{"compound": "monoclinic TaNb2P3", "space_group": "Cc", "method": "BLYP", "cell volume per atom [Å^3/atom]": 16.8}
{"compound": "monoclinic PtNi4", "space_group": "C2/m", "system": "no spin", "method": "DFT-PBE", "remark": "doubtful: it includes the strain energy of another functional's geometry", "relative energy E_rel (FM-initialized state taken as zero) [meV per Ni atom]": 56.18}
{"compound": "SiGe7", "space_group": "Cm", "system": "+2% biaxial strain in the (010) plane", "method": "DFT (LDA)", "density of electronic states g(E) within roughly 0.2 eV on either side of the Fermi level [states/eV per atom]": 0.045}
{"compound": "willemite-II trisilicon tetranitride", "method": "DFT (LDA)", "remark": "doubtful: it includes the strain energy of another functional's geometry", "E_form [eV atom⁻¹]": -1.40, "experiment": "Si3N4 (phase not stated): formation enthalpy -787.8 kJ/mol, or -1.166 eV/atom (298.15 K)"}
{"compound": "trigonal ordered ZnSe0.5Te0.5", "space_group": "P3m1", "system": "+3% shear strain between [1-100] and [0001]", "method": "DFT-PBEsol", "calculated band-gap energy [eV]": 0.46, "experiment": "unstrained ZnSe0.5Te0.5 (alloy, F-43m): band gap 2.3 eV"}
{"compound": "monoclinic Ti3CN2", "space_group": "C2/m", "system": "C2/m order", "method": "PET-OMAD-S (machine-learned potential)", "polycrystalline transverse sound velocity [km/s]": 5.845, "Debye temperature ΘD from the average sound velocity [K]": 910.8}
{"compound": "TaWN2", "space_group": "Pmm2", "system": "+1.5% biaxial strain in the (100) plane", "method": "rev-vdW-DF2", "cell volume per atom [Å^3/atom]": 10.7}
{"compound": "tetragonal GdAu3Ge", "space_group": "P4/nmm", "method": "PBE+U", "length of lattice vector a [Å]": 6.070, "c lattice constant [Å]": 5.718}
{"compound": "tetragonal Ba2CaWS6", "space_group": "I4/m", "system": "-2% biaxial strain in the (001) plane", "method": "DFT-PBEsol", "energy relative to the unstrained structure [meV atom⁻¹]": 6.369, "average in-plane normal stress (+ tensile, − compressive) [GPa]": -2.138}
{"compound": "3C-carborundum", "method": "DFT-PBEsol", "εs": 10.4, "experiment": "static permittivity 9.7 (3C, 298 K)"}
{"compound": "wurtzite CuI", "space_group": "P63mc", "system": "-0.8% uniaxial strain along [0001]", "method": "DFT (LDA)", "cell volume per atom [Å^3/atom]": 26.1, "experiment": "unstrained CuI (P63mc): volume 28.51 Å³/atom (diffraction)"}
{"compound": "trigonal ScLaAl2O6", "space_group": "P-3m1", "method": "DFT-PBEsol", "remark": "without LO-TO splitting", "highest-frequency Γ mode without LO–TO splitting [cm⁻¹]": 840}
{"compound": "Ge2Si", "space_group": "Imm2", "system": "at 8 GPa", "method": "DFT-HSE06", "calculated smallest direct gap [eV]": 1.644}
{"compound": "monoclinic WVO4", "space_group": "P2_1/c", "method": "HSEsol", "calculated band-gap energy [eV]": 0.00}
{"compound": "In2GaAlO6", "space_group": "Cm", "method": "DFT-PBEsol", "me* [mₑ]": 0.21}
{"compound": "trigonal Ta2VCN2", "space_group": "P3m1", "method": "MS2", "remark": "doubtful: it includes the strain energy of another functional's geometry", "E_form [eV atom⁻¹]": -0.85}
{"compound": "hexagonal Cd2Bi", "space_group": "P6_3/mmc", "system": "at 3 GPa", "method": "DFT-PBE", "remark": "doubtful", "density of electronic states g(E) within roughly 0.2 eV on either side of the Fermi level [states/eV per atom]": 0.469}
{"compound": "Ti8Si5Ge3", "space_group": "Pm", "system": "+1% biaxial strain in the (001) plane", "method": "DFT-PBEsol", "length of lattice vector a [Å]": 8.469, "lattice parameter b [Å]": 3.644, "c lattice constant [Å]": 8.628, "volumetric mass density [g/cm^3]": 5.193, "mean NN distance [Å]": 2.615, "shortest Si nearest-neighbour distance [Å]": 2.591}
{"compound": "tetragonal SnHfGe2", "space_group": "P-4m2", "method": "DFT-PBEsol", "⟨vF⟩ [10⁵ m/s]": 3.410}
{"compound": "tetragonal LuNaSSe", "space_group": "I4_1md", "method": "PET-MAD-S 1.6 (machine-learned potential)", "K0 [GPa]": 54}
{"compound": "rhombohedral HfVCN", "space_group": "R3m", "method": "PET-OMat-S (machine-learned potential)", "elastic stiffness c44 [GPa]": 145.8, "Voigt-Reuss-Hill Poisson ratio ν_VRH": 0.253, "polycrystalline longitudinal sound velocity [km/s]": 6.635, "polycrystalline transverse sound velocity [km/s]": 3.817, "Debye temperature ΘD from the average sound velocity [K]": 575.5}
{"compound": "orthorhombic In (indium metal)", "space_group": "Cmme", "system": "at 1 GPa", "method": "DFT-PBE", "volumetric mass density [g/cm^3]": 7.132, "mean NN distance [Å]": 3.280, "minimum pair distance r_min around In sites [Å]": 3.280, "experiment": "In (A6, I4/mmm) at ambient pressure: density 7.31 g/cm³ (298 K)"}
{"compound": "ZrTi7N8", "space_group": "P2/m", "system": "+3.6% uniaxial strain along [001]", "method": "MACE-MPA-0 (machine-learned potential)", "cell volume per atom [Å^3/atom]": 10.1}
{"compound": "CoCl2", "system": "sheet, +2.4% biaxial strain in its plane", "method": "DFT-HSE06", "ionization energy [eV]": 8.30}